When orthorhombic V3NbO8 [Cmmm] is calculated with PBE, the cell volume per atom is 10.5 Å³ per atom.
We ran PBE+U on monoclinic Co3LaCaO7 [P21] and found that its cell volume per atom is 13.9 Å³ per atom.
We ran PBE on orthorhombic HfZrN2 [Pmmn] (-2.25% uniaxial strain along [010]) and found that its cell volume per atom is 11.7 Å³ per atom.
We ran PBEsol on Ga2AlP3 [Cc] (+1.5% uniaxial strain along [001]) and found that its cell volume per atom is 20.4 Å³ per atom.
We ran EAM (force field) on tetragonal Ni3Pt2Co4Fe5 [P4mm] and found that its cell volume per atom is 11.5 Å³ per atom.
We ran PBEsol on rhombohedral Ga4InN5 [R3m] (-1.5% biaxial strain in the (0001) plane) and found that its cell volume per atom is 12.1 Å³ per atom.
When orthorhombic VBaO2S [Pmm2] (+0.75% uniaxial strain along [010]) is calculated with PBE, the cell volume per atom is 17.8 Å³ per atom.
When hexagonal close-packed Zr is calculated with EAM (force field), the cell volume per atom is 23.4 Å³ per atom. Measurements on it find a volume of 23.28 Å³/atom (diffraction).
When Co2Ni3Si10 [R-3m] (+1% uniaxial strain along [0001]) is calculated with PBEsol, the cell volume per atom is 12.8 Å³ per atom.
When cubic SnCoAg2 [Fm-3m] is calculated with LDA, the cell volume per atom is 15.7 Å³ per atom.
When trigonal Cd2PI [P3m1] (+2% uniaxial strain along [11-20]) is calculated with LDA, the cell volume per atom is 30.4 Å³ per atom.
When rhombohedral SnMgN2 [R3m] (+3% biaxial strain in the (11-20) plane) is calculated with PBEsol, the cell volume per atom is 14.7 Å³ per atom.